When a two-dimensional (2D) nanosheet of YCI (No. 12) (2-layer-thick film) is calculated with PBE+D3(BJ), the cleavage energy Ecl is 0.29 J/m2.
When the FeTi₂S₂Se₂(001) surface (No. 12) (5.2 Å thin film) is calculated with DFT-PBE (remark: doubtful: it includes the strain energy of another functional's geometry), the surface formation energy is 1.07 J/m2.
We ran DFT-PBE on CaAgP (No. 189) and found that its lattice constant a is 7.065 Å, its c is 4.200 Å, its density is 4.910 g/cm^3, its mean nearest-neighbour (NN) spacing is 2.767 Å and its minimum interatomic distance is 2.686 Å. When it is measured, a = 7.045, c = 4.174 Å (powder, Guinier X-ray diffraction).
We ran PBE+D4 on the (11-20) surface of AlGaO3 (R3c) (7.3 Å film) (remark: doubtful: it includes the strain energy of another functional's geometry) and found that its surface formation energy is 2.02 J/m2.
When the ordered Ga₀.₅Al₀.₅N(112̄0) surface (No. 156) (9.5 Å thin film) is calculated with DFT-PBEsol, the theoretical energy gap is 2.21 eV.
When a two-dimensional (2D) nanosheet of chromium phosphorus tetrasulfide (CrPS₄) (No. 12) (1-layer) is calculated with HSE03 (remark: doubtful: the run may have ended in a false, metastable or unconverged electronic or spin state), the largest on-site spin moment is 3.050 Bohr magnetons.
When GaAl4As4Sb (R3m) is calculated with DFT-PBE, the elastic stiffness coefficient c33 is 125.8 GPa and the elastic stiffness coefficient c44 is 32.29 GPa.
When a two-dimensional (2D) nanosheet of Ge₂C₃ (No. 160) (2-layer-thick film) is calculated with rev-vdW-DF2 (remark: doubtful), the cleavage energy Ecl is 0.47 J/m2.
When the ordered AlP₀.₅As₀.₅(112̄0) surface (No. 156) (5.9 Å thin film) is calculated with HSE06@PBE, the theoretical lowest direct band-gap energy E_dir is 2.132 eV.
When the beta-elemental tin(110) surface (10.5 Å thin film) is calculated with WC, the work function is 4.22 eV. As measured, Sn (β (white), I41/amd) has a work function of 4.42 eV (photoelectric).
When ditantalum pentoxide (Ta₂O₅) (No. 59) is calculated with HSE06@PBE, the theoretical energy gap is 3.96 eV. Experiment gives Ta2O5 (phase not stated) a band gap of 4.0 eV.
We ran DFT-PBEsol on copper(II) metasilicate (CuSiO₃) (No. 8) and found that its mean density of states in a window of roughly ±0.4 eV centred on EF is 0.427 states/eV per atom, its spin polarization ratio near the Fermi energy is -43.43 % and its largest on-site spin moment is 0.470 Bohr magnetons.
When Au substituting for Ag in rock-salt AgCl (Fm-3m) (1 in 16) is calculated with DFT-PBE (remark: doubtful: it includes the strain energy of another functional's geometry), the substitutional energy is 1.28 eV.
When carborundum (SiC) (No. 6) is calculated with DFT-r2SCAN, the lattice constant a is 5.483 Å, the lattice parameter b is 3.075 Å and the c is 7.749 Å.
We ran WC on a neutral tin vacancy (site 3 of 3) in ordered Sn₀.₂₅Si₀.₂₅Ge₀.₅ (No. 1) (pure-element reservoirs, 24-atom supercell) (remark: doubtful: it includes the strain energy of another functional's geometry) and found that its ΔEf is 2.54 eV.
We ran DFT-r2SCAN on the CuBiOTe(100) surface (No. 129) (6.0 Å thin film) and found that its work function is 3.64 eV.